PBEsol gives Al6AsN5 in P31m a cell volume per atom of 11.9 Å³/atom.
r2SCAN+SOC gives LaPdSi in I41md (uniaxial strain ∥ [110]: +2.25%) a cell volume per atom of 22.6 Å³/atom.
TM gives NiCuTe in F-43m (at 10 GPa) a cell volume per atom of 14.9 Å³/atom.
r2SCAN gives Ga4AlSb3As2 in Imm2 a cell volume per atom of 26.4 Å³/atom.
HSE06 predicts that YbPdLi4 in F-43m has a cell volume per atom of 19.0 Å³/atom.
HSEsol gives Ca2GeP2 in Cmc21 a cell volume per atom of 21.9 Å³/atom.
r2SCAN predicts that LiCaScF6 in P-6 has a cell volume per atom of 10.7 Å³/atom.
CAM-B3LYP+SOC gives Ga3AlP2Sb2 in R3m a cell volume per atom of 24.5 Å³/atom.
SOGGA11 gives Nb4Au in I4/m a cell volume per atom of 17.7 Å³/atom.
HSE06 predicts that SrCuGe in P63/mmc (+0.8% biaxial strain in the (11-20) plane) has a cell volume per atom of 24.1 Å³/atom.
TM predicts that HgMg3Te2Se2 in Amm2 has a cell volume per atom of 29.9 Å³/atom.
PET-OMat-S (machine-learned potential) gives FeIn in Cmmm a cell volume per atom of 18.4 Å³/atom.
r2SCAN+SOC predicts that Ti5Al in Cmmm has a cell volume per atom of 16.8 Å³/atom.
PET-OMat-S (machine-learned potential) gives KYSe2 in R-3m a cell volume per atom of 29.6 Å³/atom.
PBEsol gives K2NiF4-type dicalcium silicate in I4/mmm (+2% (100) biaxial strain) a cell volume per atom of 10.8 Å³/atom. When unstrained Ca2SiO4 (P21/c) is measured, the volume is 12.32 Å³/atom (diffraction).
PET-OMat-S (machine-learned potential) gives Hf2WPd in P4/mmm (uniaxial strain ∥ [110]: +4.5%) a cell volume per atom of 18.7 Å³/atom.